Calculated properties

* AgGaO2 [Pna21]: PBEsol with ACBN0's U's calculated band gap by ACBN0 1.62 eV [experimental value: band gap 2.2 eV (powder)]